DFT results

PET-OMAD-S (machine-learned potential) predicts that Ga₅Al₂P₄Sb₃ in R3m, No. 160 (remark: without LO-TO splitting) has a highest zone-center phonon frequency of 421 cm-1.

evGW@r2SCAN predicts that KAlSe₂ in I-42d, No. 122 (at 6 GPa) has a calculated smallest direct gap of 4.857 eV.

HSE06 hybrid DFT gives YbRuO3 in Pnma (remark: doubtful) a calculated band gap of 0.86 eV.

PET-OMat-S (machine-learned potential) gives NiCuZn2Se4 in I-42m a lowest optical phonon at the zone centre (negative if imaginary) of 67.83 cm⁻¹.

mBJ predicts that K2NiF4-type Ca2GeO4 in I4/mmm has a median energy of the optical transitions of 10.87 eV.

SG4 predicts that Pd₇AuAl₈ in Cm, No. 8 has a density of states within about 0.4 eV of the Fermi level of 0.376 states/eV per atom.

PBEsol+SOC predicts that Ni₅Si in Cmmm, No. 65 (spins alternating (100) planes) (remark: doubtful: it includes the strain energy of another functional's geometry) has an energy relative to the ferromagnetic start of 0.04 meV per Ni atom.

r2SCAN+D3(BJ) predicts that HfSn4Se10 in P-3m1 (+1.5% biaxial strain in the (0001) plane, other dimensions held) has a mean distance to the nearest neighbour of 2.718 Å, a shortest distance from Sn to its first shell of neighbours of 2.725 Å and a longest distance from Sn to its first shell of neighbours of 2.725 Å.

optB88-vdW gives Y₂TaNbO₈ in P2, No. 3 a hole mass (harmonic mean over directions) of 1.846 m_e.

HSE06+D3(BJ) predicts that NbMoSe4 in P-3m1 has a calculated band gap of 0.00 eV.

DFT (PBEsol) predicts that Sc₃Zr₂Co₂ in C2/m, No. 12 (at 12 GPa) has a density of states within about 0.2 eV of the Fermi level of 1.028 states/eV per atom.

r2SCAN meta-GGA gives Cd₅Se₄Te in R3m, No. 160 a calculated band gap of 0.46 eV. Experimentally, CdSe0.8Te0.2 (alloy, P63mc) has a band gap of 1.56 eV (film, optical absorption).

revPBE0 gives AgPS₃ in Immm, No. 71 an onset of strong absorption (10 per μm) of 4.404 eV, a reflectance at 589 nm of 13.74 %, a refractive index at 589 nm of 2.178, an extinction coefficient at 589 nm of 0.000, a refractive index at 193 nm of 2.542 and an extinction coefficient at 193 nm of 0.874.

r2SCAN meta-GGA gives Mn₂Fe₂Pt₃ in Imm2, No. 44 (remark: doubtful: it relaxed to a cell whose proportions differ from the given one's by over 8%) a net magnetic moment of 2.05 μB/atom.

SevenNet-l3i5 (machine-learned potential) predicts that LuCuO2 in R-3m has a formation energy of -2.46 eV/atom.

r2SCAN meta-GGA gives C₄H₁₀Se in P1, No. 1 (+0.5% biaxial strain in the (010) plane) a hole mass (harmonic mean over directions) of 3.936 m_e.

r2SCAN meta-GGA predicts that PdPt₂AgO₆ in Cmmm, No. 65 (+2.4% biaxial strain in the (001) plane) has a density of states within about 0.2 eV of the Fermi level of 0.398 states/eV per atom, an energy relative to the unstrained cell of 13.96 meV/atom and a mean in-plane stress, positive in tension of 8.003 GPa.

MACE-MPA-0 (machine-learned potential) gives CdSnCl6 in P312 a lowest optical phonon at the zone centre (negative if imaginary) of 44.12 cm⁻¹.

DFT (PBEsol) predicts that W2MnPtNi2 in P4mm (+0.8% biaxial strain in the (100) plane) has a volume of 13.3 Å³/atom.

MACE-MPA-0+D3(BJ) (machine-learned potential) predicts that Sr₂MoO₅ in I4mm, No. 107 has a volume of 16.6 Å³/atom.

r2SCAN meta-GGA predicts that Ti₃Sn in Cmcm, No. 63 (-1.5% biaxial strain in the (001) plane) has a density of states within about 0.2 eV of the Fermi level of 0.870 states/eV per atom, an energy relative to the unstrained cell of 6.488 meV/atom and a mean in-plane stress, positive in tension of -4.033 GPa.

SCAN gives FeCoNi₄Zn₂C₂ in I4/mmm, No. 139 a density of states within about 0.2 eV of the Fermi level of 0.499 states/eV per atom.

DFT (PBEsol) gives Ta₄CoW₅ in P4/mmm, No. 123 (on the lattice of Ta4NbW5) a density of states within about 0.2 eV of the Fermi level of 0.697 states/eV per atom, a spin polarisation near the Fermi level of -5.76 % and a largest spin moment on one atom of 1.298 μB.

DFT (PBEsol) predicts that SrAu₂GeS₂Se₂ in P2₁2₁2, No. 18 (P21212 order with 54% unlike pairs) has a formation energy of -0.65 eV/atom.

DFT (PBEsol) predicts that RbKZnTe in F-43m, No. 216 has a volume of 35.8 Å³/atom.

mBEEF predicts that Zr₂MnZn in P4/mmm, No. 123 (at 5 GPa) has a volume of 16.5 Å³/atom.

DFT-LDA gives HfTi₂C₂ in P3m1, No. 156 (at 10 GPa) a calculated band gap of 0.00 eV.

MACE-MPA-0 (machine-learned potential) gives hexagonal vanadium disilicide an elastic constant C44 of 131.9 GPa, a Poisson's ratio (Hill average) of 0.229, a longitudinal speed of sound in a polycrystal of 9.492 km/s, a transverse speed of sound in a polycrystal of 5.629 km/s and an elastic Debye temperature of 797.1 K. As measured, it has a C44 of 135.7 GPa (experimental value quoted from Chu et al. 1996), a Poisson's ratio of 0.167, a longitudinal speed of sound of 8.76 km/s (by ultrasonic measurement), a transverse speed of sound of 5.535 km/s (ultrasonic) and a Debye temperature of 665 K (calorimetric, low-temperature specific heat).

r2SCAN meta-GGA predicts that ScB₄As₅ in I-4, No. 82 has a volume of 16.2 Å³/atom.

GFN1-xTB (tight binding) gives carbon (C) in Fd-3m, No. 227 a bulk modulus of 530 GPa. When C (Fd-3m) is measured, the bulk modulus is 442 GPa (diamond, isothermal).

MS0 predicts that Cd₂GeSiAs₄ in I-42m, No. 121 (on the lattice of Cd2SnSiAs4) has a density of states within about 0.2 eV of the Fermi level of 0.153 states/eV per atom.

DFT (PBEsol) gives Cu₂InAlO₄ in P2/m, No. 10 (at 4.5 GPa) (remark: doubtful) a mean electronic relative permittivity of 5.535 and a long-wavelength refractive index (mean over directions) of 2.353.